{"formula": "ZrVSi", "sg": "P-62m", "xc": "HSE06 hybrid DFT", "magnetic moment per atom [μB per atom]": 0.66}
{"formula": "Pb₂Sn₂HgS₅", "sg": "Cm", "case": "+1.5% (001) biaxial strain", "xc": "HSEsol", "calculated band-gap energy [eV]": 0.86}
{"formula": "C₈H₆N₂S₆", "sg": "P2₁/c", "xc": "HSE06+D3(BJ)", "electron effective mass m* [m_0]": 0.78}
{"formula": "orthorhombic antiperovskite Ca₃SiO", "sg": "Pnma", "case": "+0.5% (010) biaxial strain", "xc": "PET-MAD-S 1.6 (machine-learned potential)", "V/N [Å^3/atom]": 20.9, "observed": "unstrained Ca3SiO (Pnma): volume 20.98 Å³/atom (diffraction)"}
{"formula": "Heusler UNi₂In", "case": "under biaxial strain of +3.6% in the (001) plane, other dimensions fixed", "xc": "HISS", "electronic density of states near the Fermi level (within about 0.2 eV) [states/eV per atom]": 0.718, "average Fermi velocity [10⁵ m/s]": 3.818, "energy relative to the unstrained structure [meV/atom]": 38.37, "average in-plane stress (σxx + σyy)/2 (tensile > 0) [GPa]": 9.184}
{"formula": "ordered Hf₀.₂₅Zr₀.₇₅N", "sg": "C2/m", "case": "+1.5% strain along the [100] axis, no transverse cell relaxation", "xc": "SevenNet-l3i5 (machine-learned potential)", "energy relative to the unstrained structure [meV/atom]": 3.046, "axial stress under uniaxial loading (tensile positive) [GPa]": 5.299}
{"formula": "Nb₃Ru", "sg": "Pm-3n", "xc": "DFT (PBEsol)", "heat of formation [eV atom⁻¹]": -0.21}
{"formula": "L12 Pt3Ag", "sg": "Pm-3m", "case": "+1.5% uniaxial strain along [111]", "xc": "DFT (PBEsol)", "V/N [Å^3/atom]": 15.4, "observed": "unstrained Pt3Ag (Pm-3m): volume 14.83 Å³/atom (diffraction)"}
{"formula": "Ga₃AlBSb₅", "sg": "R3m", "xc": "r²SCAN+SOC", "V/N [Å^3/atom]": 26.8}
{"formula": "inverse perovskite Sr₃GeO", "sg": "Pnma", "case": "+2.4% strain along the [010] axis, no transverse cell relaxation", "xc": "PET-OMat-S+D3(BJ) (machine-learned potential)", "energy relative to the unstrained structure [meV/atom]": 3.793, "axial stress under uniaxial loading (tensile positive) [GPa]": 1.946}
{"formula": "ZnAl₂B₆", "sg": "P6/mmm", "case": "P6/mmm-type order, 42% pairs of dissimilar atoms", "xc": "r2SCAN meta-GGA", "volumetric mass density [g cm⁻³]": 3.938, "mean distance to the closest neighbouring atom [Å]": 1.954, "unit cell dimension a [Å]": 5.216, "c [Å]": 6.593}
{"formula": "ordered SnSe₀.₂₅S₀.₇₅", "sg": "Pm", "case": "-1.2% (010) biaxial strain", "xc": "PET-MAD-S 1.6 (machine-learned potential)", "V/N [Å^3/atom]": 25.4}
{"formula": "YAB (YAl₃B₄O₁₂)", "sg": "R32", "xc": "HSE06+BSE", "binding energy E_bind of the lowest momentum-direct exciton [eV]": 1.370, "optical gap (lowest bright exciton) [eV]": 6.410, "refractive index at 589 nm including excitonic effects": 1.819, "observed": "refractive index 1.6869 (at 1064 nm, along c)"}
{"formula": "AgSnSb", "sg": "P3m1", "xc": "HSE12s", "calculated band-gap energy [eV]": 0.00}
{"formula": "Fe₂PdNi₉", "sg": "P4/mmm", "xc": "DFT (PBEsol)", "magnetic moment per atom [μB per atom]": 0.94}
{"formula": "Na₂TcFCl₅", "sg": "I4mm", "xc": "r2SCAN meta-GGA", "heat of formation [eV atom⁻¹]": -1.48}